Computed values

Within HSE06, Rb2GaAlH4 (Pmma) is found to have a theoretical band gap of 1.41 eV. Within r2SCAN+rVV10, beta-Ga$_{2}$O$_{3}$ (C2/m) is found to have a theoretical band gap of 3.04 eV. In experiments on Ga2O3 (C2/m), the band gap is 4.7 eV (beta (monoclinic), XPS O 1s energy loss).